Formula	Symmetry	System	Functional	Result	measured
CrTi$_{2}$V$_{2}$O$_{8}$	Pc	-	Meep, on r2SCAN+U with the gap of HSE06	193 nm extinction ratio as a wire-grid polarizer 42.0 dB; 193 nm transmittance as a wire-grid polarizer 29 %	-
Ba2Gd2Cu2Ti2O11	Pmc21	-	r2SCAN+U	formation energy -2.97 eV per atom	-
La$_{2}$O$_{2}$Te	I4/mmm	-	r2SCAN+rVV10	V/N 22.1 Å³ per atom	volume = 22.13 Å³/atom (diffraction)
Lu$_{4}$C$_{3}$	I-43d	-	r2SCAN meta-GGA	G 43 GPa; Young's modulus of elasticity 114 GPa	-
Ag$_{3}$In$_{8}$Ga (001)	C2	-	r2SCAN meta-GGA	surface energy per unit area 0.63 J m-2	-
Hf$_{2}$O$_{3}$Se	P2$_{1}$	-	r2SCAN+rVV10	ρ 9.22 g/cm³; ΔE vs. competing phases 165 meV atom⁻¹; E$_{coh}$ 7.22 eV per atom	-
HfSiO$_{4}$ (100)	I4$_{1}$/amd	-	r2SCAN meta-GGA	VBM depth below vacuum 7.79 eV	-
Li$_{4}$La$_{3}$Pt$_{4}$ (001)	Immm	-	r2SCAN meta-GGA	surface energy per unit area 0.85 J m-2	-
BaLaSe$_{2}$	R-3m	spin-orbit: if heavy	phonons alone in r2SCAN, at 300 K	ρ$_{ph}$(300 K) from r2SCAN with any SOC correction 27.80 μΩ·cm; r2SCAN electron mean free path at 300 K, including any spin-orbit correction 7.9 nm	-
hexagonal HgO	-	-	r2SCAN+D4	total magnetic moment per atom 0.00 μB/atom	-
Mn$_{7}$Ni$_{4}$Al$_{5}$	P-43m	-	r2SCAN meta-GGA	V/N 12.9 Å³ per atom	-
strontianite (SrCO$_{3}$)	Pnma	-	r2SCAN meta-GGA	ρ 3.80 g/cm³; ΔE vs. competing phases -455 meV atom⁻¹; E$_{coh}$ 6.05 eV per atom	density = 3.7 g/cm³ (strontianite)
ScTiCN	P4/mmm	spin-orbit: if heavy	r2SCAN meta-GGA	phonon-limited resistivity at 300 K along the most conductive direction (r2SCAN, with any spin-orbit correction) 33.84 μΩ·cm; r2SCAN electrical resistivity anisotropy ratio (max/min, including any SOC correction) 1.13; phonon contribution to the resistivity at 77 K from Ziman's formula with the r2SCAN functional and any spin-orbit coupling (SOC) correction 1.41 μΩ·cm; temperature coefficient of resistivity (TCR) due to electron-phonon scattering at 300 K 0.498 % per K; electron Drude lifetime τ$_{D}$ at T = 300 K from r2SCAN, with spin–orbit correction if any 21.4 fs; Drude plasma energy at the r2SCAN level, with any correction for the spin-orbit interaction 2.55 eV	-
LaMgIO6	P-31c	temperature: 300	Boltzmann equation in r2SCAN	r²SCAN-calculated mean κ$_{ph}$ at 300 K 4.9 W/(m·K); lattice thermal conductivity along the least conductive direction at 300 K (BTE, r2SCAN) 4.77 W/(m·K); ratio of maximum to minimum directional lattice thermal conductivity at 300 K from the Boltzmann transport equation with the r2SCAN functional 1.05; mean ratio of phonon line width to phonon frequency at 300 K (DFT-BTE, r2SCAN) 1.63 %; relative coherence contribution to the lattice thermal conductivity at 300 K (BTE, r2SCAN) 6.99 %	-
Zr$_{8}$N$_{7}$	Fm-3m	-	linear response in r2SCAN	λ 0.72	-
Ir3ZnGa4	P-4n2	-	r2SCAN meta-GGA	formation energy -0.41 eV per atom	-